[HSEsol] WC-type ruthenium monoboride: near-Fermi-level density of states (DOS, window half-width ≈ 0.4 eV) = 0.213 states/eV per atom
[HSE] YHfGe (space group P4/nmm): near-Fermi-level density of states (DOS, window half-width ≈ 0.4 eV) = 0.561 states/eV per atom
[HSE] YNpH4 (space group P4/mmm) (remark: doubtful: the cells may be in different spin or electronic states, so their differences needn't come from the stated change): near-Fermi-level density of states (DOS, window half-width ≈ 0.4 eV) = 0.242 states/eV per atom, near-EF spin polarization = 16.39 %, largest atomic spin magnetic moment = 2.932 Bohr magnetons, ΔH_mix relative to NpH2 (Fm-3m) and YH2 (Fm-3m) = -15.14 meV atom⁻¹
[v2-sregTM] CoIn8 (space group P31m), neutral In vacancy (V_In) (next to 2 Co and 8 In), 27-atom cell: near-Fermi-level density of states (DOS, window half-width ≈ 0.4 eV) = 0.568 states/eV per atom
[TPSS] ordered Ba0.5Ca0.5Mg2Au3 (space group I4/mmm): near-Fermi-level density of states (DOS, window half-width ≈ 0.4 eV) = 0.406 states/eV per atom
[HSE] cubic perovskite SrFeO3 (space group Pm-3m), Ge substituting for Fe, 12.5% Ge: near-Fermi-level density of states (DOS, window half-width ≈ 0.4 eV) = 0.091 states/eV per atom, near-EF spin polarization = 77.42 %, net spin magnetisation per cell = 28 Bohr magnetons, largest atomic spin magnetic moment = 3.854 Bohr magnetons
[r2SCAN+D3(BJ)+SOC] Pt2CuAl (space group P4/mmm), substitutional Rh impurity at the Cu site (Rh_Cu), 1 in 8: near-Fermi-level density of states (DOS, window half-width ≈ 0.4 eV) = 0.319 states/eV per atom
[SOGGA] TaW4N5 (space group Cm), substitutional Sb impurity at the W site (Sb_W) (site 1 of 2), 1 in 12: near-Fermi-level density of states (DOS, window half-width ≈ 0.4 eV) = 0.250 states/eV per atom
[rMS-RPBEl] HfV8Mo3 (space group P3m1), neutral Mo vacancy (Vac_Mo) (next to 4 Mo and 12 V), 36-atom cell: near-Fermi-level density of states (DOS, window half-width ≈ 0.4 eV) = 1.065 states/eV per atom
[r²SCAN] Cs2IrClBr5 (space group I4mm), neutral Br vacancy (V_Br) (site 1 of 2), 36-atom cell: near-Fermi-level density of states (DOS, window half-width ≈ 0.4 eV) = 0.616 states/eV per atom, near-EF spin polarization = -36.70 %, net spin magnetisation per cell = 2.998 Bohr magnetons, largest atomic spin magnetic moment = 0.528 Bohr magnetons
[rSCAN] Pt2InS3 (space group P-3m1): near-Fermi-level density of states (DOS, window half-width ≈ 0.4 eV) = 0.293 states/eV per atom
[HSE] Ti6VSb2 (space group P-62m), neutral Sb-on-Ti antisite defect (Sb_Ti) (13-fold site), 27-atom cell: near-Fermi-level density of states (DOS, window half-width ≈ 0.4 eV) = 0.678 states/eV per atom
[MGGAC] Ba2CuPoO6 (space group Fm-3m), substitutional Te impurity at the Po site (Te_Po), 1 in 4: near-Fermi-level density of states (DOS, window half-width ≈ 0.4 eV) = 0.264 states/eV per atom
[r²SCAN] Zr6Sn2O (space group P4/mnc), Hf substituting for Zr (13-fold site), 1 in 24: near-Fermi-level density of states (DOS, window half-width ≈ 0.4 eV) = 0.633 states/eV per atom
[optB88-vdW] Mg2Hf2Pt3 (space group R3m): near-Fermi-level density of states (DOS, window half-width ≈ 0.4 eV) = 0.421 states/eV per atom
[r2SCAN+rVV10] Ti5CuAl4 (space group P4/mmm), neutral Cu-on-Ti antisite defect (Cu_Ti) (site 2 of 3), 40-atom cell: near-Fermi-level density of states (DOS, window half-width ≈ 0.4 eV) = 0.795 states/eV per atom
[HSE12] BaV2P2 (space group I4/mmm): near-Fermi-level density of states (DOS, window half-width ≈ 0.4 eV) = 0.401 states/eV per atom
[GFN1-xTB (tight binding)] Ge4Si11C (space group Pm): near-Fermi-level density of states (DOS, window half-width ≈ 0.4 eV) = 0.138 states/eV per atom
[HISS] MgTiPt6 (space group P4/mmm), neutral Ti vacancy (V_Ti), 32-atom cell: near-Fermi-level density of states (DOS, window half-width ≈ 0.4 eV) = 0.550 states/eV per atom
[r²SCAN] niobium diselenide (space group Cm): near-Fermi-level density of states (DOS, window half-width ≈ 0.4 eV) = 0.710 states/eV per atom
[rVV10] Zr6RhSn (space group Pm-3), neutral Zr-on-Sn antisite defect (Zr_Sn), 32-atom cell: near-Fermi-level density of states (DOS, window half-width ≈ 0.4 eV) = 1.213 states/eV per atom
[DFT-LDA] BaCaGa (space group P4/nmm), neutral Ca-on-Ba antisite defect (Ca_Ba), 24-atom cell: near-Fermi-level density of states (DOS, window half-width ≈ 0.4 eV) = 1.211 states/eV per atom
[r²SCAN] MgAgCu2 (space group I-4m2), neutral Cu vacancy (V_Cu) (site 2 of 2), 32-atom cell: near-Fermi-level density of states (DOS, window half-width ≈ 0.4 eV) = 0.280 states/eV per atom
[r²SCAN] rocksalt neptunium monosulfide: near-Fermi-level density of states (DOS, window half-width ≈ 0.4 eV) = 1.482 states/eV per atom, near-EF spin polarization = 65.61 %, largest atomic spin magnetic moment = 3.644 Bohr magnetons; vs expt.: ordered moment = 0.7 μB (for Np)